First-principles data

## tetragonal CuHgO₂ (I4₁/a)
r2SCAN results
net magnetic moment: 0.00 μB/atom

## tetragonal Tl₂TeBr₂Cl₄ (I4/m)
r2SCAN+rVV10 results
density: 5.26 g/cm³
energy above competing phases: -1 meV/atom
cohesive energy: 2.63 eV/atom

## hexagonal NbFe₆Ga₆ (P6/mmm)
r2SCAN results
formation energy: -0.17 eV/atom

## CsCl-type CdSe
r2SCAN+rVV10 results
volume: 21.6 Å³/atom
experiment: CdSe (P63mc): volume 28.05 Å³/atom (diffraction)

## hexagonal AgReN₂ (P6₃/mmc)
HSE06 results
computed band gap: 1.15 eV

## monoclinic ErMoB₃ (P2₁/m)
PBE results
bulk modulus: 185 GPa

## rhombohedral Y₂Fe₁₅Al₂ (R3̄m)
r2SCAN results
largest atomic moment: 2.80 μB
magnetisation: 1.61 T
size of the spin polarisation at Fermi level: 41 %
lead of parallel spins over the best other order: 116 meV per magnetic atom

## tetragonal U₂N₂Te (I4/mmm)
r2SCAN results
energy given off in reacting with ice: 1.12 eV per molecule

## tetragonal Mn₄Rh₃Au (I4/mmm)
r2SCAN results
shear modulus: 86 GPa
Young's modulus: 219 GPa

## tetragonal SrTiN₂ (P4/nmm)
r2SCAN results
shear modulus: 56 GPa
Young's modulus: 147 GPa

## Bi2HgF8 (C2/m)
PBEsol results
density: 8.44 g/cm³

## orthorhombic CsLi₃Cd₂Se₄ (Imm2)
r2SCAN results
volume: 25.9 Å³/atom

## tetragonal Ta₃W₅C₇ (P4/mmm)
r2SCAN results
formation energy: -0.18 eV/atom

## NdMnNiGe2 (Cccm)
r2SCAN results
formation energy: -0.65 eV/atom

## orthorhombic VCl₂·H₂O (Cmcm)
r2SCAN+rVV10 results
largest atomic moment: 2.22 μB
magnetisation: 0.00 T
lead of parallel spins over the best other order: -122 meV per magnetic atom

## tetragonal Th₃Sn₂N (P4/mbm)
r2SCAN results
volume: 25.8 Å³/atom